compound	symmetry	method	remark	result	observed
SnGe3Si2N8	Pm	SevenNet-0 (machine-learned potential)	without LO-TO splitting	top optical phonon 900 cm⁻¹	-
RbAgCl$_{2}$	P4/mmm, tetragonal	HSE06@PBE	-	calculated band gap 2.94 eV	-
Cd$_{4}$SeTe$_{3}$	Pmm2, orthorhombic	PBEsol	-	bulk modulus 44 GPa	-
SnZn$_{5}$S$_{6}$	P3m1, trigonal	HSE06+D3(BJ)	-	calculated smallest direct gap 1.350 eV	-
KNiFeF$_{6}$	C2/c, monoclinic	PBE+U	-	net moment 0.00 μB per atom	-
L12 AuCu3	Pm-3m	r2SCAN	-	volume 13.0 Å³ per atom	volume 13.08 Å³/atom (diffraction)
HfSnS$_{4}$	Imma, orthorhombic	PET-OMAD-S (machine-learned potential)	-	shear modulus (Hill average) 29.09 GPa; Young's modulus (Hill average) 71.34 GPa; Poisson's ratio (Hill average) 0.226; longitudinal speed of sound in a polycrystal 3.978 km/s; transverse speed of sound in a polycrystal 2.366 km/s; elastic Debye temperature 275.6 K	-
ZrVC$_{2}$	R$\bar{3}$m, rhombohedral	PBE	-	lattice constant a 3.144 Å; lattice constant c 15.34 Å; density 6.306 g/cm³; mean distance to the nearest neighbour 2.184 Å; shortest distance from C to its first shell of neighbours 2.145 Å; longest distance from C to its first shell of neighbours 2.300 Å	-